DFT results

C15 ZrMn2 (Fd-3m) / WC / calculated bandgap: 0.00 eV
monoclinic BaCoC₂O₆ (C2/m) / r2SCAN meta-GGA / magnetic moment per atom: 0.00 μ_B/atom
orthorhombic iron tetraboride (FeB₄) (Pnnm), under 5 GPa / DFT (PBE) / atomic volume: 7.1 Å3/atom [measured: FeB4 (Pnnm) at ambient pressure: volume = 7.28 Å³/atom (diffraction)]
tetragonal silver(II) oxide (AgO) (P4₂/mmc), ε_biax = +0.75% in the (001) plane / r2SCAN meta-GGA (remark: without LO-TO splitting) / highest phonon wavenumber at q = 0 (without LO–TO splitting): 466 cm-1
layered lithium niobite, (112̄0) plane strained biaxially by +2%, remaining dimensions unchanged / DFT (PBEsol) (remark: without LO-TO splitting) / highest phonon wavenumber at q = 0 (without LO–TO splitting): 683 cm-1
trigonal CoPtNi (P3m1) / PW91 (remark: doubtful: it includes the strain energy of another functional's geometry) / formation energy per atom: 0.02 eV atom⁻¹
TiHf2NbO8 (Cmm2) / r2SCAN meta-GGA / electronic DOS in a window of about ±0.4 eV centered on the Fermi energy: 0.255 states/eV per atom / spin polarization ratio near the Fermi energy: 74.59 % / largest local spin magnetic moment μ_spin: 0.590 μ_B
trigonal NbSSe (P3̄m1), in the unit cell of MoSSe / PBE+D3(BJ) / electronic DOS in a window of about ±0.2 eV centered on the Fermi energy: 0.835 states/eV per atom / Voigt–Reuss–Hill shear modulus: 27.75 GPa / E_VRH: 71.39 GPa / stiffness matrix element C11: 198.6 GPa / stiffness matrix element C12: 69.27 GPa / stiffness matrix element C13: 14.55 GPa